Simulation summary

SOGGA run on ZnPbSeTe (P2/m, No. 10) finished: formation energy = -0.29 eV/atom
MACE-MPA-0 (machine-learned potential) run on ordered Mo0.25W0.75S0.75Se1.25 (P3m1, No. 156) (remark: doubtful: it includes the strain energy of another functional's geometry) finished: formation energy = -0.65 eV/atom
r2SCAN+D3(BJ) run on Pd3TeSe5 (R3, No. 146) finished: formation energy = -0.33 eV/atom
DFT (r2SCAN) run on BiScCa2O6 (Fm-3m, No. 225) finished: formation energy = -2.52 eV/atom
RPA@r2SCAN run on V5Se2 (I4/mmm, No. 139) finished: formation energy = -0.44 eV/atom
MACE-MPA-0 (machine-learned potential) run on Ni2PtCoSi4 (Pm, No. 6) finished: formation energy = -0.55 eV/atom
WC run on Ga2In2N3As (Pm, No. 6) (remark: doubtful: it includes the strain energy of another functional's geometry) finished: formation energy = 0.10 eV/atom
PET-OMat-S (machine-learned potential) run on Pd3HfSi4 (Pm, No. 6) finished: formation energy = -0.40 eV/atom
DFT-PBEsol run on Sn3Ca4O10 (I4/mmm, No. 139) finished: formation energy = -2.30 eV/atom
DFT (r2SCAN) run on Al2SSe2 (Immm, No. 71) finished: formation energy = -0.92 eV/atom
MACE-MPA-0 (machine-learned potential) run on ordered Ta0.5Nb0.5RuCu2 (Pmm2, No. 25) finished: formation energy = 0.03 eV/atom
PET-OMAD-S (machine-learned potential) run on chalcopyrite copper gallium sulfide finished: formation energy = -0.62 eV/atom
mBEEF run on Cd3Sn3S4Se2 (C2/m) (remark: doubtful: it includes the strain energy of another functional's geometry) finished: formation energy = -0.41 eV/atom
DFT-PBEsol run on In3WMo2O12 (C2/m, No. 12) finished: formation energy = -1.84 eV/atom
DFT-PBEsol run on Ni3Ti (Pmmn, No. 59) finished: formation energy = -0.46 eV/atom [experimental value: Ni3Ti (P63/mmc): formation enthalpy = -168.8 kJ/mol (298 K, direct synthesis calorimetry)]
SevenNet-l3i5 (machine-learned potential) run on BaNi2Ga5 (Immm) finished: formation energy = -0.44 eV/atom